PtReSe2Te2 (#6)
functional: rev-vdW-DF2
density of electronic states g(E) within roughly 0.2 eV on either side of the Fermi level: 0.538 states/eV per atom

Al3Ti2 (#166)
functional: SevenNet-l3i5 (machine-learned potential)
modulus of rigidity (Hill average): 12.16 GPa
modulus of elasticity (Hill average): 34.67 GPa
elastic modulus C11: 83.44 GPa
elastic modulus C12: 73.38 GPa
elastic modulus C13: 62.92 GPa
elastic modulus C33: 152.4 GPa

Fe2CoNi (P4/mmm)
functional: PBEsol
E_form: 0.04 eV per atom

CaGa2P2 (#194), +2.4% biaxial strain in the (0001) plane, other dimensions held
functional: PBE
minimum optical phonon frequency ω_min at the Γ point (imaginary modes negative): 55.94 cm-1

Cd5S4Te (#166)
functional: PET-MAD-S 1.6 (machine-learned potential)
remark: without LO-TO splitting
maximum zone-center phonon frequency (no LO-TO splitting): 277 cm-1

GaAlS3 (#8)
functional: MACE-MPA-0 (machine-learned potential)
atomic volume: 19.6 Å3/atom

Au5Sb (#155)
functional: PBE
density of electronic states g(E) within roughly 0.2 eV on either side of the Fermi level: 0.289 states/eV per atom

Co3PdSi4 (R3), +2% biaxial strain in the (10-10) plane
functional: GFN1-xTB (tight binding)
atomic volume: 12.5 Å3/atom

HgZnSe2 (#156)
functional: SevenNet-0 (machine-learned potential)
modulus of rigidity (Hill average): 13.71 GPa
modulus of elasticity (Hill average): 37.53 GPa
elastic modulus C11: 65.18 GPa
elastic modulus C12: 39.38 GPa
elastic modulus C13: 33.97 GPa
elastic modulus C33: 85.46 GPa

ZrSiO4 (#115), at 5 GPa
functional: PET-OMat-S (machine-learned potential)
atomic volume: 10.1 Å3/atom
experimental value: ZrSiO4 (I41/amd) at ambient pressure: volume = 10.95 Å³/atom (diffraction)

YCoCu (#74)
functional: PBE
b-axis length: 5.113 Å
lattice parameter c: 7.403 Å
mass per unit volume: 7.261 g/cm^3
nearest-neighbor distance averaged over all atoms: 2.702 Å

LaIr3 (#166), -1.6% biaxial strain in the (0001) plane
functional: PBE
remark: doubtful: the average over energy may be far from the value at the Fermi level itself, and can even change the other way
density of electronic states g(E) within roughly 0.4 eV on either side of the Fermi level: 0.857 states/eV per atom

K2ZrMoO6 (#123), at 6 GPa
functional: PBE+U
density of electronic states g(E) within roughly 0.2 eV on either side of the Fermi level: 0.112 states/eV per atom

Pb2SbPO6 (#225)
functional: MACE-MPA-0 (machine-learned potential)
remark: without LO-TO splitting
maximum zone-center phonon frequency (no LO-TO splitting): 740 cm-1

CoNiAl2 (#6)
functional: PET-OMat-S (machine-learned potential)
bulk modulus K: 144 GPa

Pt3Pd3GeSi2 (#38), +2.4% biaxial strain in the (001) plane, other dimensions held
functional: PBEsol
density of electronic states g(E) within roughly 0.2 eV on either side of the Fermi level: 0.209 states/eV per atom
strain energy: 20.13 meV per atom
⟨σ_∥⟩ (tension positive): 9.034 GPa

MgSnZn2O4 (#8), +4.5% uniaxial strain along [001]
functional: rev-vdW-DF2
atomic volume: 12.8 Å3/atom

CuAu-ordered Ga2PAs, on the lattice of Al2PAs
functional: SevenNet-0 (machine-learned potential)
elastic modulus C44: 35.00 GPa
ν_VRH: 0.311
longitudinal sound velocity v_l (polycrystalline): 4.843 km/s
transverse sound velocity v_t of the polycrystalline aggregate: 2.538 km/s
elastic Debye temperature θ_D: 301.1 K

NbCo2Pt (#123), +2% uniaxial strain along [110], other dimensions held
functional: PBEsol
magnetic moment: 0.18 μB/atom

Rb2CuCl4 (Cmce), +1% biaxial strain in the (001) plane
functional: PBEsol
unit-cell edge length a: 15.72 Å
b-axis length: 7.066 Å
lattice parameter c: 6.953 Å
mass per unit volume: 3.236 g/cm^3
nearest-neighbor distance averaged over all atoms: 2.592 Å
shortest center-to-vertex distance in the Rb coordination polyhedron: 3.301 Å
experimental value: Rb2CuCl4 (Cmce): a = 15.54 Å (295 K, neutron powder diffraction, on the paper's own axes)

CaIrS2O (#63), at 2.5 GPa
functional: r2SCAN
calculated band gap E_g: 0.00 eV

Ba3Mg2Ta3Sb10 (#38)
functional: PBE
density of electronic states g(E) within roughly 0.4 eV on either side of the Fermi level: 0.661 states/eV per atom

Cu2ZnSnS4 (#121), +1.6% biaxial strain in the (001) plane
functional: PBE
unit-cell edge length a: 5.554 Å
lattice parameter c: 10.76 Å
mass per unit volume: 4.397 g/cm^3
nearest-neighbor distance averaged over all atoms: 2.356 Å
shortest center-to-vertex distance in the Zn coordination polyhedron: 2.388 Å
maximum first-shell bond length around zinc: 2.388 Å
experimental value: unstrained Cu2ZnSnS4 (I-42m): a = 5.434, c = 10.856 Å (single crystal, single-crystal diffraction); unstrained Cu2ZnSnS4 (kesterite, I-42m): density = 4.567 g/cm³ (powder, X-ray density, X-ray diffraction)

Ru2CoAg (#47)
functional: MACE-MPA-0 (machine-learned potential)
minimum optical phonon frequency ω_min at the Γ point (imaginary modes negative): 111.4 cm-1

Al2Pb (#139)
functional: r2SCAN
density of electronic states g(E) within roughly 0.2 eV on either side of the Fermi level: 0.439 states/eV per atom
Fermi-surface average of v_F: 11.90 10⁵ m/s

W2MoO9 (Cmmm), +1.6% biaxial strain in the (100) plane
functional: PBE
⟨σ_∥⟩ (tension positive): 6.866 GPa

rutile WO2 (#136), -1.5% biaxial strain in the (001) plane
functional: LDA
unit-cell edge length a: 4.864 Å
lattice parameter c: 2.695 Å
mass per unit volume: 11.24 g/cm^3
nearest-neighbor distance averaged over all atoms: 1.936 Å
shortest center-to-vertex distance in the W coordination polyhedron: 1.936 Å
maximum first-shell bond length around tungsten: 2.019 Å
experimental value: unstrained WO2 (monoclinic, P21/c): density = 10.8 g/cm³ (298 K)

Pr3GaC (Pm-3m)
functional: r2SCAN
density of electronic states g(E) within roughly 0.2 eV on either side of the Fermi level: 3.025 states/eV per atom
spin polarization near the Fermi level: 80.05 %
largest single-site spin moment (m_max): 2.012 μ_B

Pt2Pd2SiGe3 (Pm)
functional: MACE-MPA-0 (machine-learned potential)
E_form: -0.52 eV per atom

InS (C2/m)
functional: HSE06@PBE
calculated band gap E_g: 1.43 eV
experimental value: InS (orthorhombic, Pnnm): band gap = 1.9 eV

WTaS4 (#11), at 6 GPa
functional: r2SCAN+rVV10
density of electronic states g(E) within roughly 0.4 eV on either side of the Fermi level: 0.300 states/eV per atom

ZrGeTe4 (#36), +1.5% shear strain between [100] and [001]
functional: r2SCAN+D3(BJ)
nearest-neighbor distance averaged over all atoms: 2.731 Å
shortest center-to-vertex distance in the Ge coordination polyhedron: 2.679 Å
maximum first-shell bond length around germanium: 2.855 Å